EuSe2 (europium diselenide) (No. 140) / r²SCAN / cell parameter a: 6.369 Å / c-axis lattice parameter: 7.670 Å; vs measured: a = 6.396, c = 7.859 Å (tetragonal, single crystal, 273 K, single-crystal X-ray diffraction)